Computed values

## monoclinic CoNiGeSi (P2<sub>1</sub>, No. 4), +1.5% biaxial strain in the (010) plane
PBEsol results
volume per atom: 11.8 A^3/atom

## L11 CoPt (R-3m)
MEAM (force field) results
volume per atom: 13.6 A^3/atom
experiment: CoPt (P4/mmm): volume 13.34 Å³/atom (diffraction)

## Mg4GeSiO8 (I-4)
r2SCAN results
remark: doubtful
hole effective mass (harmonic mean over directions): 4.408 m0

## hexagonal AlB<sub>5</sub>As<sub>6</sub> (P-6m2, No. 187)
PBE+D4 results
calculated energy gap: 0.41 eV

## rhombohedral IrPb (R-3m, No. 166)
PET-OMAD-S (machine-learned potential) results
ΔE<sub>f</sub>: 0.61 eV per atom

## hexagonal WN (P6<sub>3</sub>mc, No. 186)
LDA results
DOS within ~0.2 eV of E<sub>F</sub>: 0.679 states/eV per atom
mean Fermi velocity ⟨v<sub>F</sub>⟩: 3.971 10⁵ m/s

## monoclinic ordered InAl<sub>0.5</sub>Ga<sub>0.5</sub>Se<sub>3</sub> (Cm, No. 8)
HSE06@PBE results
calculated E<sub>g</sub>^dir: 1.355 eV

## cubic ordered Ta<sub>0.75</sub>Nb<sub>0.25</sub>C (Pm-3m, No. 221)
SevenNet-l3i5 (machine-learned potential) results
volume per atom: 11.3 A^3/atom

## orthorhombic Ni<sub>2</sub>Ge (Pnma, No. 62), +0.5% biaxial strain in the (100) plane
PET-MAD-S 1.6 (machine-learned potential) results
volume per atom: 11.6 A^3/atom

## monoclinic ordered Zr<sub>0.5</sub>Ti<sub>0.5</sub>GeSi (P2, No. 3), +1% biaxial strain in the (001) plane
r2SCAN results
longest Zr bond length in the first coordination shell: 3.388 Å
relative change in the (001) interplanar spacing: -0.378 %

## orthorhombic ordered CdS<sub>0.5</sub>Se<sub>0.5</sub> (I2<sub>1</sub>2<sub>1</sub>2<sub>1</sub>, No. 24), +2% biaxial strain in the (001) plane
r2SCAN results
electron effective mass: 0.12 m0

## shandite-type Co<sub>3</sub>Sn<sub>2</sub>S<sub>2</sub>, -2% biaxial strain in the (11-20) plane
LDA results
DOS within ~0.2 eV of E<sub>F</sub>: 0.626 states/eV per atom
spin polarisation of the electronic states near the Fermi level: 9.03 %
largest local spin magnetic moment μ<sub>spin</sub>: 0.215 Bohr magnetons
strain energy E<sub>s</sub>: 9.159 meV/atom
⟨σ<sub>∥</sub>⟩ (tension positive): -5.092 GPa
experiment: unstrained Co3Sn2S2 (rhombohedral shandite, R-3m): ordered moment 0.3 μB (for Co, earlier transport measurements as cited)

## monoclinic K<sub>2</sub>CoSiO<sub>4</sub> (Pc, No. 7)
PBE+U results
largest local spin magnetic moment μ<sub>spin</sub>: 2.690 Bohr magnetons

## monoclinic IrPtNi<sub>2</sub>Si<sub>4</sub> (Pm, No. 6)
PBE results
remark: doubtful: it includes the strain energy of another functional's geometry
ΔE<sub>f</sub>: -0.58 eV per atom

## cubic ordered InAs<sub>0.75</sub>P<sub>0.25</sub> (P-43m, No. 215), +2.4% biaxial strain in the (001) plane, other dimensions held
GFN1-xTB (tight binding) results
wavenumber of the lowest-lying optical phonon at the Brillouin zone centre (negative if imaginary): 36.32 cm⁻¹

## KMgH3 (Pm-3m), +1.5% biaxial strain in the (001) plane, other dimensions held
r2SCAN results
wavenumber of the lowest-lying optical phonon at the Brillouin zone centre (negative if imaginary): 186.4 cm⁻¹

## trigonal ordered InSe<sub>0.25</sub>S<sub>0.75</sub> (P-3m1, No. 164)
GLLB-SC results
hole effective mass (harmonic mean over directions): 0.349 m0

## monoclinic ZrGe<sub>4</sub>SiN<sub>8</sub> (C2/m, No. 12)
PET-OMat-S (machine-learned potential) results
wavenumber of the lowest-lying optical phonon at the Brillouin zone centre (negative if imaginary): 69.06 cm⁻¹

## CdBe4S5 (R3m)
PBEsol results
electron effective mass: 0.58 m0

## HfTiO4 (C2/m), +1.6% biaxial strain in the (001) plane
PBE results
calculated energy gap: 2.82 eV
experiment: HfTiO4 (orthorhombic, Pbcn): optical gap 3.42 eV (film, annealed, indirect allowed transition, XPS Hf:Ti 0.38:0.62, optical absorption)

## hexagonal Pt<sub>4</sub>GeV (P-6m2, No. 187), -2.4% biaxial strain in the (0001) plane
MACE-MPA-0 (machine-learned potential) results
strain energy E<sub>s</sub>: 18.98 meV/atom
⟨σ<sub>∥</sub>⟩ (tension positive): -8.231 GPa

## SnHfSiO6 (P2)
r2SCAN results
calculated energy gap: 3.92 eV

## Na3MnCPO7 (P21/m), +1.6% uniaxial strain along [010]
PBEsol results
largest local spin magnetic moment μ<sub>spin</sub>: 4.377 Bohr magnetons
strain energy E<sub>s</sub>: 0.659 meV/atom
σ (uniaxial, tension positive): 1.249 GPa

## BaCaTi2O6 (P4/mmm), -1% uniaxial strain along [110]
PBEsol results
strain energy E<sub>s</sub>: 1.168 meV/atom
σ (uniaxial, tension positive): -2.925 GPa

## tetragonal Mg<sub>2</sub>ZnO<sub>3</sub> (I4/mmm, No. 139), +1.6% biaxial strain in the (001) plane, other dimensions held
optB88-vdW results
hole effective mass (harmonic mean over directions): 0.929 m0
strain energy E<sub>s</sub>: 5.602 meV/atom
⟨σ<sub>∥</sub>⟩ (tension positive): 5.504 GPa

## tetragonal TiNiSi<sub>2</sub> (P4/mmm, No. 123), -3% biaxial strain in the (001) plane
PBEsol results
volume per atom: 12.0 A^3/atom

## trigonal ordered MoSe<sub>0.5</sub>S<sub>1.5</sub> (P3m1, No. 156), -0.8% biaxial strain in the (0001) plane
LDA results
remark: doubtful: it includes the strain energy of another functional's geometry
strain energy E<sub>s</sub>: -3.822 meV/atom

## Cs2SnPbCl6 (P4/mmm)
MACE-MPA-0 (machine-learned potential) results
single-crystal elastic constant C44: 6.91 GPa
Poisson's ratio (Voigt–Reuss–Hill average): 0.296
polycrystalline longitudinal sound velocity: 3.181 km s⁻¹
polycrystalline transverse sound velocity: 1.713 km s⁻¹
θ<sub>D</sub> from the mean sound velocity: 171.0 K

## trigonal HfTi<sub>2</sub>N<sub>3</sub> (P-3m1, No. 164)
MACE-MPA-0 (machine-learned potential) results
single-crystal elastic constant C44: 165.8 GPa
Poisson's ratio (Voigt–Reuss–Hill average): 0.254
polycrystalline longitudinal sound velocity: 7.324 km s⁻¹
polycrystalline transverse sound velocity: 4.206 km s⁻¹
θ<sub>D</sub> from the mean sound velocity: 638.7 K

## monoclinic Ta<sub>2</sub>N<sub>2</sub>PCl (Pc, No. 7), +1% biaxial strain in the (010) plane
PBE results
lattice constant a: 6.071 Å
unit-cell parameter b: 5.304 Å
c-axis length: 5.619 Å
calculated density: 8.568 g cm⁻³
mean nearest-neighbor separation: 2.227 Å
minimum first-shell distance around P: 2.535 Å

## monoclinic Nb<sub>3</sub>Cr<sub>2</sub>N<sub>5</sub> (C2/m, No. 12), +2.4% biaxial strain in the (100) plane
MACE-MPA-0 (machine-learned potential) results
volume per atom: 10.6 A^3/atom

## cubic diamond (C), -1% uniaxial strain along [001]
HSE06@PBE results
calculated E<sub>g</sub>^dir: 6.722 eV
experiment: unstrained C (diamond, Fd-3m): smallest direct gap 7.3 eV (Γ25'v to Γ15c)